Within r²SCAN, iron rhodium nitride (Fe<sub>6</sub>Rh<sub>2</sub>N) (P4mm) is found to have a net moment of 0.0 μB per atom.

Mg(OH)2·H2O (P21) was studied in r²SCAN+D3, where its volume equals 7 Å³ per atom.

Within GGA-PBE, cerium beryllium carbide (CeBe<sub>2</sub>C<sub>2</sub>) (Fddd) is found to have an energy of formation of -0.1 eV per atom.

Within r²SCAN+rVV10, cadmium telluride is found to have a density of 5.72 g/cm³ and a cohesive energy of 2.42 eV/atom. Experimentally, it has a density of 5.8569 g/cm³ (sphalerite, 298 K, X-ray density) and a cohesive energy of 2.08 eV per atom (zincblende).

Within r²SCAN+D4, TaI<sub>3</sub>Br<sub>2</sub> (Pmmn) is found to have a volume of 44 Å³ per atom.

BeSiO<sub>3</sub> (P4<sub>2</sub>/ncm) was studied in HSE, where its calculated band gap equals 7.1 eV.

Within r²SCAN+U+rVV10, cesium molybdenum chloride (CsMoCl<sub>3</sub>) (Cmcm) is found to have a density of 3.77 g/cm³ and an energy above competing phases of 155 meV/atom.

magnesium beryllium hydride (MgBeH<sub>4</sub>) (I-4) was studied in r²SCANh, where its volume equals 11 Å³ per atom.

Li2Pd3O7 (C2/m) was studied in r²SCAN, where its density equals 5.69 g/cm³, its energy above competing phases equals 64 meV/atom and its cohesive energy equals 3.85 eV/atom.

Mn3As2 (P-4m2) (double counting: fixed, kelvin: 600) was studied in PBEsol+DMFT at 600 K with a fixed double counting, paramagnetic, where its paramagnet's gap by DMFT equals 0.0 eV, its paramagnet's largest lasting local moment along one axis by DMFT equals 3.6 μB and its largest instantaneous local moment along one axis by DMFT equals 3.76 μB.

Ir<sub>3</sub>Se<sub>5</sub>I (Cm) was studied in r²SCAN+D4, where its density equals 9.85 g/cm³ and its energy above competing phases equals 65 meV/atom.

manganese iron chloride (MnFeCl<sub>4</sub>) (P2<sub>1</sub>2<sub>1</sub>2) was studied in r²SCAN+U, where its largest altermagnetic splitting equals 0.45 eV, its mean altermagnetic splitting equals 0.086 eV and its lead of the best altermagnetic order over the best other equals 6.7 meV per magnetic atom.

Within r²SCAN, MnCuSb (P4/nmm) is found to have an energy of formation of -0.1 eV per atom.

Ru4Si3Te (R3) (no spin) was studied in r²SCAN, where its density equals 8.90 g/cm³, its cohesive energy equals 5.44 eV/atom and its states at Fermi level equals 0.79 per eV per atom.

RbNbF6 (Fm-3m) was studied in GGA-PBE, where its density equals 2.23 g/cm³ and its cohesive energy equals 5.03 eV/atom.

Within an optimally tuned hybrid (PBE-based), cristobalite-type boron phosphate (I-4) is found to have a calculated excess of the least direct gap over the band gap, by the optimally tuned hybrid of 0.25 eV, a tuned share of exact exchange at short range of 37.7 % and a spread of the Wannier function that it's tuned on of 1.27 Å².

sodium zirconium selenide (Na<sub>2</sub>ZrSe<sub>3</sub>) (P6<sub>3</sub>/mcm) was studied in GGA-PBE, where its volume equals 25 Å³ per atom. Experiment gives Na2ZrSe3 (C2/m) a volume of 23.81 Å³/atom (diffraction).

indium aluminum tin chloride (InAlSnCl<sub>6</sub>) (Pc) was studied in r²SCAN, where its net moment equals 0.0 μB per atom.

Within a learned potential, BiCdWO<sub>4</sub>(AsO<sub>4</sub>) (I-4) (pair: Bi Cd) is found to have a cost of the cheapest exchange of two atoms by a learned potential, in cells that it relaxed and DFT didn't of 0.18 eV and a height of the lowest other order in the smallest cells, or in any if it lies clearly below the crystal, by a learned potential, in cells that it relaxed and DFT didn't of -5 meV per atom.

Within r²SCAN+rVV10, BeHPO4·6H2O (No. 1) is found to have a net moment of 0.0 μB per atom.

Zr<sub>5</sub>Rh<sub>3</sub> intermetallic (P6<sub>3</sub>/mcm) was studied in r²SCAN, where its calculated band gap equals 0.0 eV.

Within r²SCAN+U, lithium titanium oxide (Li<sub>5</sub>Ti<sub>3</sub>O<sub>8</sub>) (F222) is found to have a volume of 9 Å³ per atom.

Within r²SCAN, lithium manganese nitride (LiMn<sub>2</sub>N<sub>3</sub>) (P3<sub>1</sub>12) is found to have a density of 5.30 g/cm³, a cohesive energy of 4.30 eV/atom and a states at Fermi level of 0.024 per eV per atom.

Within GGA-PBE, MnRhBe2 (Fm-3m) is found to have a net moment of 0.8 μB per atom.

RuOF<sub>3</sub> (P4<sub>2</sub>/mnm) was studied in r²SCAN, where its largest atomic moment equals 1.19 μB, its magnetisation equals 0.00 T and its lead of parallel spins over the best other order equals -235 meV per magnetic atom.

Within r²SCAN, potassium lithium iron selenide (K<sub>2</sub>LiFe<sub>3</sub>Se<sub>4</sub>) (C2/m) is found to have a density of 4.21 g/cm³, an energy above competing phases of 17 meV/atom and a cohesive energy of 3.64 eV/atom.

Within r²SCANh, KMnO2 (C2/m, no. 12) is found to have an energy of formation of -2.0 eV per atom.

Ni(NH<sub>3</sub>)<sub>2</sub>Br<sub>2</sub> (C2/m) was studied in r²SCAN+rVV10, where its calculated least direct gap equals 1.89 eV.

strontium calcium gold nitride (SrCaAuN) (Cmcm) was studied in r²SCAN, where its net moment equals 0.0 μB per atom.

Within r²SCAN, lithium silver oxide (LiAgO) (Cmme) is found to have a calculated least direct gap of 1.87 eV.

FeRh<sub>8</sub> intermetallic (P-3m1) was studied in r²SCAN, where its volume that the moments add equals 1.88 % and its magnetic deformation equals 0.37 %.

Within r²SCAN linear response, Monte Carlo, cobalt cadmium hydride (CoCdH<sub>3</sub>) (Pm-3m) is found to have a Néel temperature by linear response of 943 K.